Computed values

Ti4Mn3Ru (space group Pmmm) was studied in PBEsol+DMFT, where its maximum PM-phase persistent d-shell moment equals 0.485 μ_B, its highest instantaneous on-site magnetic moment of the d electrons equals 1.987 μ_B and its mass enhancement factor equals 1.399. Within DFT-HSE06, Ag2CdSiSe3Te (space group Cm) is found to have a smallest first-neighbour distance of tellurium of 2.517 Å and a maximum first-shell bond length around tellurium of 2.831 Å. Within r²SCAN0, C2P2Te3 (space group Pnma) is found to have a calculated band-gap energy of 1.15 eV. ordered AgBSTe0.5Se0.5 (space group C2) was studied in DD-RSH-CAM+SOC, where its calculated lowest direct bandgap equals 2.367 eV. C2H4S2 (space group Pna21) was studied in rVV10, where its conduction-band effective mass equals 2.25 m0. NaAc2FeSe6 (space group Fm-3m) was studied in DFT-HSE06, where its DOS within ~0.2 eV of E_F equals 0.238 states/eV per atom, its spin polarization P close to the Fermi level equals 26.19 % and its largest on-site spin moment equals 3.346 μ_B. MoSiGe (space group P3_212) (biaxially strained by +0.75% in the (11-20) plane) was studied in DFT-r2SCAN, where its lattice constant a equals 4.717 Å, its unit cell dimension c equals 6.730 Å, its density equals 7.599 g/cc, its mean distance to the closest neighbouring atom equals 2.615 Å, its smallest first-neighbour distance of germanium equals 2.613 Å and its maximum first-shell bond length around germanium equals 2.767 Å. In experiments on C6H4S4 (P21/c) at ambient pressure, the volume is 14.38 Å³/atom (290 K, diffraction). α-tetrathiafulvalene (C6H4S4) (space group P2_1/c) (P = 0.5 GPa) was studied in rVV10, where its mean atomic volume equals 13.2 A^3/atom. BeCu2SiS4 (space group I-42m) was studied in PET-OMAD-S (machine-learned potential), where its mean atomic volume equals 16.3 A^3/atom. Sr3Cu2Fe2O5S2 (space group I4/mmm) (-1% biaxial strain in the (001) plane) was studied in SevenNet-l3i5 (machine-learned potential), where its mean atomic volume equals 14.7 A^3/atom. Within DFT-r2SCAN, Rb2MgH4 (space group I4/mmm) is found to have a heat of formation of -0.33 eV/atom. BaSr2ZnSb2O (space group I4mm) was studied in DFT-r2SCAN, where its DOS within ~0.2 eV of E_F equals 0.356 states/eV per atom. BaMg2Si2O7 (space group C2/c) (ε_biax = +4.5% in the (001) plane, all other strains zero) was studied in DFT-PBEsol, where its strain energy E_s equals 14.20 meV/atom and its avg. in-plane stress (+ = tension) equals 2.251 GPa. ordered Nb0.5Ta1.5C (space group C2/m) was studied in DFT-r2SCAN, where its DOS within ~0.4 eV of E_F equals 0.276 states/eV per atom. Within DFT-PBEsol, K2ScTlBr6 (space group R3) is found to have a mean atomic volume of 35.2 A^3/atom. Within HSE03, La2Hf2O5Se2 (space group I4/mmm) (biaxially strained by +0.75% in the (001) plane) is found to have a calculated band-gap energy of 2.67 eV. PbCd3SeTe3 (space group Pmm2) (+0.5% biaxial strain in the (001) plane) was studied in DFT-HSE06 (remark: doubtful), where its reciprocal of the direction-averaged inverse hole effective mass equals 0.845 m0. In the lab, Ca2SnO4 (Pbam) shows a band gap of 5.05 eV. Ca2SnO4 (space group I4/mmm) was studied in DFT (LDA), where its calculated lowest direct bandgap equals 3.222 eV. Within DD-PBE0, CsKS (space group Pnma) is found to have a calculated lowest direct bandgap of 4.227 eV. Sn3Zn2SeTe4 (space group R3m) was studied in DFT-r2SCAN (remark: doubtful: it includes the strain energy of another functional's geometry), where its heat of formation equals -0.26 eV/atom. TaTcIrGa (space group P4_2/mmc) (constrained to the TaTcIrAl lattice) was studied in DFT-r2SCAN, where its DOS within ~0.2 eV of E_F equals 0.112 states/eV per atom. Ti5Cu3Ga2 (space group P3m1) was studied in DFT (LDA) (remark: doubtful: it includes the strain energy of another functional's geometry), where its heat of formation equals -0.01 eV/atom. As measured, KCuSe (P63/mmc) has a volume of 24.06 Å³/atom (diffraction). Within DFT-PBEsol, KCuSe (space group P4/nmm) is found to have a mean atomic volume of 22.1 A^3/atom. SnSSe (space group P2) was studied in r²SCAN+D3(BJ), where its ⟨d⟩ from the Sn site to its 4 NNs equals 2.479 Å. Ag2CuSn (space group Fm-3m) (P = 4 GPa) was studied in rSCAN, where its calculated band-gap energy equals 0.00 eV. LiVPt2 (space group P4/mmm) was studied in DFT-PBEsol, where its density equals 13.97 g/cc, its mean distance to the closest neighbouring atom equals 2.618 Å, its lattice constant a equals 2.756 Å and its ⟨d⟩ from the V site to its 12 NNs equals 2.670 Å. Within DFT (LDA), Ca2VO3 (space group Immm) is found to have a magnetic moment of 0.00 μB per atom. Within DFT-HSE06, RbLiCuP (space group P2_1/m) is found to have a ⟨d⟩ from the Li site to its 7 NNs of 2.736 Å. Within HSE06+D3(BJ), C2H9N4Te4P (space group Cc) is found to have a calculated band-gap energy of 1.94 eV. Within SCAN+rVV10, Sr4Ga6O12S (space group I-43m) is found to have a mean atomic volume of 18.5 A^3/atom. Within DFT-PBEsol, MnRhCoAl (space group F-43m) is found to have a B_0 of 211 GPa. Within DD-RSH-CAM, Na4CdAs2 (space group R-3m) (ε_biax = +2.4% in the (0001) plane, all other strains zero) is found to have a calculated band-gap energy of 1.31 eV.